Within PET-MAD-S 1.6 (machine-learned potential), tungsten iridium oxide (WIrO₄) in Cmmm is found to have a lowest zone-center optical phonon frequency (negative if imaginary) of 103.3 cm^-1.

scandium bismuth aluminum oxide (Sc₂BiAlO₆) in R3̄ was studied in GW (G0W0 from PBE), where its computed energy band gap equals 4.14 eV.

Within PBEsol, an isolated sheet of ordered PbSnSe₀.₅S₁.₅ is found to have an average nearest-neighbor distance ⟨dNN⟩ of 2.627 Å, a z_max − z_min of the atomic positions of 2.891 Å, a lattice parameter a of 5.888 Å, a mean nearest-neighbour distance of S of 2.611 Å and a mean nearest-neighbour distance of Se of 2.675 Å.

Within GFN1-xTB (tight binding), Co3PdSi4 in R3 is found to have an average volume per atom of 12.3 A^3/atom.

Cl substituting for O (4-fold site) in Be4TeO7 in F-43m (1 in 28) was studied in PBEsol (remark: doubtful), where its total spin moment ms of the cell equals 0.370 μ_B and its maximum local spin moment equals 0.024 μ_B.

Within r2SCAN, antimony on the silicon site (site 5 of 5) in CSi₅ in P6̄m2 (1 in 30) is found to have a ΔE_sub of 1.56 eV.

Within PBEsol, the (110) facet of PtAgCu₂ intermetallic in Pmm2 (8.8 Å film) is found to have a specific surface energy of 1.40 J m⁻².

Within r2SCAN, SnGe2Si9 in Cm is found to have an average electron effective mass of 0.27 m_0.

Within r2SCAN, an ordered CdS₀.₅Se₀.₂₅Te₀.₂₅(010) slab in Cm (4.3 Å film) is found to have a computed direct band gap of 2.666 eV.

An isolated sheet of cadmium dichloride was studied in PBE, where its EA equals 4.18 eV.

HfTa₂ZrNbC₅ in Imm2 was studied in MACE-MPA-0 (machine-learned potential), where its average volume per atom equals 11.8 A^3/atom.

An isolated sheet of arsenic(III) selenide in C2/m (2 layers) was studied in PBE+D3(BJ), where its average nearest-neighbor distance ⟨dNN⟩ equals 2.529 Å, its z_max − z_min of the atomic positions equals 12.44 Å and its average interlayer spacing equals 6.621 Å.

Within r2SCAN, a neutral vacancy on the sodium sublattice in sodium lithium manganese chloride (Na₄Li₂MnCl₈) in I4/mmm (30-atom cell, from the pure elements) (remark: doubtful: it includes the strain energy of another functional's geometry) is found to have an E_f of 3.99 eV.

Within SevenNet-0 (machine-learned potential), Ni₂Ga₃ intermetallic in P3̄m1 is found to have an average volume per atom of 14.1 A^3/atom. In the lab, it shows a volume of 13.89 Å³/atom (diffraction).

ZnTiAs₂S₈ in C2 was studied in r2SCAN+D3(BJ), where its average interlayer spacing equals 6.100 Å.

Cl substituting for Se (next to 1 Bi and 2 Sb) in a sheet of BiSbSe2Te (1 in 8) was studied in RPBE+D3 (remark: doubtful), where its total spin moment ms of the cell equals 0.388 μ_B and its maximum local spin moment equals 0.021 μ_B.

Bismuth on the selenium site (site 1 of 4) in WSSe in P3m1 (1 in 12) was studied in AM05, where its computed widest band gap in the vicinity of the Fermi level equals 0.519 eV and its computed electronic gap between occupied and empty levels equals 0.000 eV. As measured, WSSe (P3m1) has an optical gap of 1.84 eV (film, 1 layer, photoluminescence band centre).

Within LDA, C40 TaSi2 in P6422 is found to have a DOS within ~0.2 eV of EF of 0.369 states/eV per atom.

Within r2SCAN, a neutral tungsten-on-niobium antisite in Nb₂W₃ intermetallic in I4/mmm (25-atom cell, W-rich) is found to have an E_f of -0.17 eV.

Within PBEsol, an ordered Ga₀.₅Al₀.₅As(112̄0) slab in P3m1 (16.0 Å film) is found to have a specific surface energy of 0.68 J m⁻².

ordered LiTa₀.₅Nb₀.₅O₃ in Amm2 was studied in PBE, where its lattice parameter a equals 5.674 Å, its b lattice parameter equals 6.635 Å, its unit cell dimension c equals 7.633 Å, its volumetric mass density equals 4.435 g/cc, its average nearest-neighbor distance ⟨dNN⟩ equals 1.912 Å and its shortest nearest-neighbor distance equals 1.783 Å.

A neutral lithium interstitial defect in copper gallium aluminum oxide (CuGaAl₄O₈) in F4̄3m (28-atom cell, from the pure elements) was studied in r2SCAN (remark: doubtful: it includes the strain energy of another functional's geometry), where its E_f equals 1.73 eV.

A neutral vacancy on the selenium sublattice (site 3 of 3) in a sheet of Ga₆TeSe₅ (36-atom cell, from the pure elements) was studied in MACE-MPA-0 (machine-learned potential), where its E_f equals 2.72 eV.

an AgAlSSe(010) slab in Cc (8.2 Å film) was studied in LDA, where its EA equals 4.23 eV.